r²SCAN gives ordered Sr₃.₅Ca₀.₅Ta₃VO₁₂ (space group R32) (wavelength: 555, thickness: 200) a plasma energy (minimum over polarisation directions) of 2.05 eV, a second-highest principal plasma energy divided by the highest of 0.99, a transparency bandwidth above the lowest plasmon energy of 0.22 eV, a reflectance at 555 nm of 5 %, a Q_LSP (−ε′/ε″) at 555 nm of 0.00 and a L* colour parameter of 33. DD-r²SCANH with spin-orbit coupling gives CsSbP2S6 (space group P3) a calculated bandgap of 2.88 eV. HSE06 predicts that AlY₃Te₆ (space group Cmc2₁) has a calculated smallest direct gap of 1.71 eV. r²SCAN gives Al₇CuSc₃Ge (space group Pmmm) a volumetric mass density of 3.82 g/cm^3, an energy relative to competing phases of 64 meV per atom, a cohesive energy of 4.21 eV per atom and an electronic density of states at the Fermi level N(E_F) of 0.32 per eV per atom. HSE06 gives sillenite Bi₁₂PbO₂₀ a calculated smallest direct gap of 3.35 eV, a volumetric mass density of 9.17 g/cm^3 and an energy relative to competing phases of 14 meV per atom. r²SCAN predicts that ScLiO₂ (space group I4₁/amd) has a cell volume per atom of 10.1 Å³ per atom. DD-RSH-CAM with spin-orbit coupling predicts that SrN₂H₆Te (space group C2/c) has a calculated E_g^dir − E_g (DD-RSH-CAM) of 0.00 eV. r²SCAN+D4 gives NiAs-type TiSe(10-11) (space group P6₃/mmc) a surface energy γ of 1.01 J/m^2. HSE06 predicts that type-II clathrate Ge (space group Fd-3m) (NSP calculation) has a calculated smallest direct gap of 1.40 eV and a volumetric mass density of 4.60 g/cm^3. Measurements on Ge (diamond, Fd-3m) find a density of 5.3 g/cm³ (300 K). r²SCAN+rVV10 gives Ga₂GeSe (space group I-42d) a K_0 of 62 GPa. r²SCAN predicts that Sc₄As₃Se (space group Cmmm) has a ΔE_f of -1.70 eV per atom. r²SCAN gives Y₂LaSi₆N₁₁ (space group P4bm) a shear modulus of 100 GPa and an elastic modulus of 249 GPa. Ziman's formula (on r²SCAN's electron-phonon coupling, with PBEsol's spin-orbit correction) predicts that VHf₃B₈ (space group P6/mmm) (spin-orbit: if heavy) has a phonon-limited TCR at 300 K of 0.466 % per K. r²SCAN gives MnZnCu₃S₅ (space group R3m) a maximum magnetic moment on an individual atom of 3.95 μB, a saturation magnetic polarisation J_s of 0.00 T, an absolute DOS spin polarization at E_F of 0.00 % and an E(lowest non-FM order) − E(FM) of -73 meV per magnetic atom. r²SCAN+rVV10 predicts that chalcopyrite ZnGeN₂ (temperature: 300) has a lattice thermal conductivity along [001] at 300 K obtained by solving the BTE with r2SCAN force constants of 73.48 W m⁻¹ K⁻¹. r²SCAN+D4 gives HfS₂ (space group P6₃/mmc) a volumetric mass density of 5.92 g/cm^3 and an energy relative to competing phases of 244 meV per atom. Measurements on HfS2 (hexagonal, P-3m1) find a density of 6.03 g/cm³ (theoretical density). r²SCAN gives tetragonal SnP a cell volume per atom of 22.4 Å³ per atom. r²SCAN+rVV10 gives SrO₂ (space group P3₁21) a cell volume per atom of 15.1 Å³ per atom. When SrO2 (I4/mmm) is measured, the volume is 13.76 Å³/atom (diffraction). HSE06 gives V₂ZnK₂O₇ (space group P-42₁m) (temperature: 300) a lattice contribution to the thermal conductivity at 300 K, maximum over all directions (Boltzmann transport, HSE06) of 1.11 W m⁻¹ K⁻¹, an average lattice thermal conductivity without isotope scattering at 300 K from the Boltzmann transport equation using HSE06 of 0.94 W m⁻¹ K⁻¹, a 4ph share of the total scattering rate of heat-carrying phonons at 300 K (HSE06 phonon BTE) of 26.5 %, a Λ_50 at 300 K (phonon BTE, HSE06) of 8.3 nm, a κ_L along a at 300 K (HSE06, BTE) of 1.11 W m⁻¹ K⁻¹ and a κ_L along b at 300 K (BTE, HSE06) of 1.11 W m⁻¹ K⁻¹. LDA gives Mo₄TiN₃ (space group I4/mmm) a volumetric mass density of 8.97 g/cm^3, an energy relative to competing phases of 62 meV per atom and an electronic density of states at the Fermi level N(E_F) of 0.48 per eV per atom. GGA-PBEsol predicts that NbHo₃O₇ (space group P2₁/c) has a shear modulus of 60 GPa and an elastic modulus of 156 GPa. Experimentally, NbHo3O7 (alloy, Fm-3m) has a Young's modulus of 196.2 GPa (97.8% dense, ultrasonic pulse-echo). r²SCAN's bands fitted to HSE06's (with spin-orbit coupling) predicts that ordered TlIn₀.₅Ga₀.₅Te₂ (space group I-42m) (temperature: 600, bands: hse06, carriers: electrons, doping: 19) has a HSE06+SOC band gap of the bands used of 0.79 eV. r²SCAN+rVV10 gives La2O2Te3I2 (space group P-3m1) a volumetric mass density of 5.87 g/cm^3, an energy relative to competing phases of 127 meV per atom and a cohesive energy of 4.67 eV per atom. HSE06 predicts that InAg₂TlO₄ (space group P-3m1) has a magnetization M of 0.00 μB/atom.